Computed values

DFT-PBEsol predicts that trigonal HfTi2Pt9 [#164] has an E_form of -0.95 eV atom⁻¹.
optB88-vdW gives tetragonal Nb3Ta4Mo [#123] an E_form of -0.04 eV atom⁻¹.
PET-OMAD-S+D3(BJ) (machine-learned potential) predicts that AgCuCdGeSe2S2 [C2] has an E_form of -0.32 eV atom⁻¹.
DFT-PBEsol gives orthorhombic BiAuOSe [#67] an E_form of -0.63 eV atom⁻¹.
DFT-r2SCAN gives RhSn2 [I4/mcm] an E_form of -0.36 eV atom⁻¹.
DFT-PBEsol predicts that LiTiNO [Pmmn] has an E_form of -2.15 eV atom⁻¹.
SOGGA11 gives hexagonal HfAg5 [#189] an E_form of 0.01 eV atom⁻¹.
PET-MAD-S 1.6 (machine-learned potential) gives rhombohedral CaHgBr2 [#166] an E_form of -1.75 eV atom⁻¹.
SOGGA11 predicts that Sc2TiPt3 [Immm] has an E_form of -1.20 eV atom⁻¹.
MACE-MPA-0 (machine-learned potential) gives Ge4C [R3m] an E_form of 0.43 eV atom⁻¹.
PET-OMat-S (machine-learned potential) gives orthorhombic MgPb2S3 [#71] an E_form of -0.78 eV atom⁻¹.
DFT-PBEsol predicts that monoclinic LaInF4 [#15] has an E_form of -3.19 eV atom⁻¹.
r2SCAN+SOC predicts that tetragonal CaZr2Pt2 [#139] has an E_form of -0.92 eV atom⁻¹.
DFT-PBEsol predicts that orthorhombic GeSi5 [#44] has an E_form of 0.01 eV atom⁻¹.
DFT-PBEsol gives tetragonal Mg2SnGeP4 [#82] an E_form of -0.29 eV atom⁻¹.
r2SCAN+D3(BJ)-ATM predicts that MgSb2O6 [P-31m] has an E_form of -1.92 eV atom⁻¹. In experiments on MgSb2O6 (bystromite (tetragonal), P42/mnm), the formation enthalpy is -1743 kJ/mol (powder, 298.15 K, high-temperature oxide melt solution calorimetry).
rSCAN predicts that hexagonal Re2GaC [#194] (remark: doubtful: it includes the strain energy of another functional's geometry) has an E_form of 0.29 eV atom⁻¹.
rVV10 predicts that BiSbSTeSe [Cm] has an E_form of -0.28 eV atom⁻¹.
RPA@PBEsol gives TaNbMn2 [P4/mmm] (remark: doubtful: it includes the strain energy of another functional's geometry) an E_form of -0.21 eV atom⁻¹.
DFT-PBEsol predicts that Sr2IrCd [Cm] has an E_form of -0.11 eV atom⁻¹.
WC predicts that monoclinic LuGa3SiGe3O14 [#12] (remark: doubtful: it includes the strain energy of another functional's geometry) has an E_form of -2.02 eV atom⁻¹.
r2SCAN-L predicts that Ba2CaScSb2 [P-4m2] has an E_form of -0.87 eV atom⁻¹.
SCAN gives ReMo2S4SeTe [Cm] (remark: doubtful: it includes the strain energy of another functional's geometry) an E_form of -0.58 eV atom⁻¹.
DFT (LDA) gives trigonal WTiS3Te [#156] (remark: doubtful: it includes the strain energy of another functional's geometry) an E_form of -0.92 eV atom⁻¹.